Computed values

In the lab, Mo3Ga (Pm-3n) shows a formation enthalpy of -66.4 kJ/mol (powder, high-temperature direct synthesis calorimetry). vdW-DF2 predicts that A15 Mo3Ga (remark: doubtful: it includes the strain energy of another functional's geometry) has a formation energy from the elements of 0.06 eV atom⁻¹.
evGW0@r2SCAN gives monoclinic PbCdBr2I2 (space group C2/m, No. 12) (under +2.25% shear between [010] and [001]) a computed band gap of 4.17 eV.
DFT-r2SCAN predicts that trigonal AlB2N3 (space group P3m1, No. 156) (at 5 GPa) has a volume of 7.3 Å3/atom.
WC predicts that NaAuICl (space group R3m) has a computed band gap of 2.42 eV.
optB86b-vdW gives orthorhombic RuCu (space group Amm2, No. 38) a formation energy from the elements of 0.26 eV atom⁻¹.
r2SCAN+D3(BJ) gives monoclinic ordered BiSeBr0.75Cl0.25 (space group Cm, No. 8) a calculated density of 6.311 g/cm³, an average nearest-neighbor distance ⟨dNN⟩ of 2.900 angstrom, a length of lattice vector a of 26.48 angstrom, a unit cell dimension b of 4.126 angstrom, a unit-cell edge length c of 7.137 angstrom and a lattice angle β of the conventional cell of 105.6 °.
MS2 gives monoclinic LaLu2F3At6 (space group Cm, No. 8) (remark: doubtful: it includes the strain energy of another functional's geometry) a formation energy from the elements of -2.25 eV atom⁻¹.
MACE-MPA-0 (machine-learned potential) predicts that rhombohedral Al3B2P4Sb (space group R3m, No. 160) has a formation energy from the elements of -0.09 eV atom⁻¹.
MACE-MPA-0 (machine-learned potential) gives rhombohedral BaRh2Sb (space group R-3m, No. 166) a second-order elastic constant C44 of 23.35 GPa, an isotropic Poisson ratio (VRH) of 0.290, an aggregate compressional wave velocity VP of 3.744 km s⁻¹, a shear sound speed (polycrystalline) of 2.035 km s⁻¹ and a Debye characteristic temperature from elastic data of 229.1 K.
DFT-r2SCAN gives hexagonal ordered In1.5Al0.5O3 (space group P-6m2, No. 187) (remark: doubtful) a hole conductivity effective mass (directional harmonic mean) of 4.950 mₑ.
PET-OMat-S (machine-learned potential) gives cubic Hf2MnRu (space group Fm-3m, No. 225) (at the lattice parameters of Ta2MnRu) (remark: without LO-TO splitting) a maximum zone-center phonon frequency (no LO-TO splitting) of 232 1/cm.
PET-MAD-S 1.6 (machine-learned potential) predicts that monoclinic Pb2CdSn3Te6 (space group C2/m, No. 12) has a volume of 32.7 Å3/atom.
DFT-r2SCAN predicts that cubic Rh7Ga (space group Fm-3m, No. 225) (+0.8% strain applied along the [001] axis) has an electronic DOS in a window of about ±0.2 eV centered on the Fermi energy of 1.007 states/eV per atom, a strain-induced change in total energy of 0.725 meV per atom and an applied uniaxial stress (σ > 0 for tension) of 2.063 GPa.
DFT-HSE06 predicts that Sc2In3N5 (space group Imm2) has a computed minimum direct band gap of 1.945 eV.
DFT-PBEsol predicts that trigonal Pt2Zn2Sn (space group P-3m1, No. 164) has a ρ(300 K) of 15.1 μΩ-cm.
MACE-MPA-0 (machine-learned potential) predicts that cubic Co3NiAl4 (space group Im-3m, No. 229) has a minimum optical phonon frequency ω_min at the Γ point (imaginary modes negative) of 151.8 1/cm.
DFT (LDA) gives CsNa2ScCl6 (space group R3) a volume of 25.5 Å3/atom.
LAK predicts that tetragonal BaSr2MgO (space group P4/mmm, No. 123) has a formation energy from the elements of -1.16 eV atom⁻¹.
DFT-r2SCAN gives rhombohedral CdSn2As2 (space group R-3m, No. 166) (under +3% shear between [11-20] and [1-100]) an electronic DOS in a window of about ±0.2 eV centered on the Fermi energy of 0.265 states/eV per atom, a strain-induced change in total energy of 1.943 meV per atom and a stress in shear of 0.884 GPa.
DFT-r2SCAN gives hexagonal Sc3ZnC (space group P63/m, No. 176) (at the lattice parameters of Sc3ZnO) an average nearest-neighbor distance ⟨dNN⟩ of 2.317 angstrom and an average nearest-neighbor distance at the 6-coordinate C site of 2.204 angstrom.
HSEsol predicts that tetragonal LaPdSi (space group I41md, No. 109) (remark: without LO-TO splitting) has a maximum zone-center phonon frequency (no LO-TO splitting) of 320 1/cm.
WC predicts that Ba2SiGeSe6 (space group C2) has an electron effective mass m* of 0.36 mₑ.
DFT-HSE06 gives trigonal RbScGeCl6 (space group P312, No. 149) (-0.75% (10-10) biaxial strain) (remark: without LO-TO splitting) a maximum zone-center phonon frequency (no LO-TO splitting) of 305 1/cm.
mBEEF gives orthorhombic WRuIrRh (space group Pmmm, No. 47) a volume of 13.8 Å3/atom.
DFT-PBEsol predicts that hexagonal TiIrGe (space group P-6m2, No. 187) (+1.5% [0001] uniaxial strain, lateral dimensions fixed) has an electronic DOS in a window of about ±0.2 eV centered on the Fermi energy of 0.700 states/eV per atom, an average Fermi velocity of 4.010 10⁵ m/s, a strain-induced change in total energy of 3.789 meV per atom and an applied uniaxial stress (σ > 0 for tension) of 5.144 GPa.
PET-OMat-S (machine-learned potential) predicts that trigonal VReS3Se (space group P3m1, No. 156) (remark: doubtful: it includes the strain energy of another functional's geometry) has a formation energy from the elements of -0.54 eV atom⁻¹.
RPA@r2SCAN predicts that rhombohedral ScAgSe2 (space group R3m, No. 160) has a formation energy from the elements of -1.24 eV atom⁻¹.
DFT-r2SCAN gives trigonal CrTiSi3C5 (space group P3m1, No. 156) (+0.5% (0001) biaxial strain) a length of lattice vector a of 3.154 angstrom, a unit-cell edge length c of 12.98 angstrom, a calculated density of 3.626 g/cm³, an average nearest-neighbor distance ⟨dNN⟩ of 1.913 angstrom, a shortest Ti–X distance (X in the first shell) of 1.989 angstrom and a longest center-to-vertex distance in the Ti coordination polyhedron of 2.092 angstrom.
DFT-PBEsol gives Na2SbO3F (space group I4mm) a Debye characteristic temperature from elastic data of 451.2 K.
DFT (LDA) predicts that tetragonal ScZr2ZnN (space group P4/mmm, No. 123) has a bulk modulus K of 149 GPa.
AM05 gives Ba2Ca4HfO8 (space group I4/mmm) an electron effective mass m* of 0.69 mₑ.
LDA (VWN) gives trigonal CdBeZn2S4 (space group P3m1, No. 156) a computed minimum direct band gap of 1.584 eV.